Simulation summary

Within PET-OMat-S (machine-learned potential), the (001) surface of WSi [P4/nmm] (11.2 Å film) is found to have a surface formation energy of 3.70 J m⁻².
zinc-blende BeTe was studied in hybrid DFT (HSE06), where its calculated widest gap in the density of states around EF equals 2.788 eV and its calculated highest occupied to lowest unoccupied eigenvalue gap equals 2.788 eV. In experiments on it, the band gap is 2.8 eV (indirect).
The (10-10) surface of MgIrGe [P-62m] (17.1 Å film) was studied in DFT (r2SCAN), where its surface formation energy equals 1.73 J m⁻².
Within DFT (LDA), a (10-10)-oriented Mn₃Ni surface [P6₃/mmc, #194] (8.5 Å film) is found to have a work function of 4.76 eV.
An atomically thin sheet of Co₂NiTe₆ [P-31m, #162] (2 layers) was studied in r2SCAN+rVV10, where its work function equals 4.93 eV.
Within r2SCAN+D3(BJ)-ATM, neutral antisite Ta on the As sublattice (5-fold site) in TaAs₂ [C2/m, #12] (36-atom cell, As-rich) is found to have an E_form of 4.97 eV.
Within hybrid DFT (HSE06), Cs2SnBr4I2 [I4/mmm] is found to have a calculated minimum vertical band gap of 1.946 eV. Experiment gives Cs2SnBr4I2 (alloy, Fm-3m) an optical gap of 1.63 eV (film, UV-vis-NIR absorption edge).
Within DFT (r2SCAN), a Se-for-P substitution (next to 4 In) in In₇AlP₂Sb₆ [Pm, #6] (1 in 4) is found to have a ΔE_sub of -0.25 eV.
a (100)-oriented MgAg₂SiS₄ surface [I-42m, #121] (11.0 Å film) was studied in hybrid DFT (HSE06), where its calculated bandgap equals 2.61 eV.
Within DFT (LDA), a C-for-B substitution in W₂FeB₂ [P4/mbm, #127] (1 in 12) (remark: doubtful: it includes the strain energy of another functional's geometry) is found to have a ΔE_sub of 1.90 eV.
a (101)-oriented Hf₅Ru₄Co surface [P4/mmm, #123] (6.3 Å film) was studied in PET-OMat-S (machine-learned potential), where its surface formation energy equals 2.41 J m⁻².
Within r2SCAN+D3(BJ), NbMoS₃Se [Cm, #8] is found to have a D(E) averaged from about 0.4 eV below to about 0.4 eV above EF of 0.335 states/eV per atom, a degree of spin polarisation around EF of 1.37 % and a maximum site-projected spin moment of 0.271 μ_B.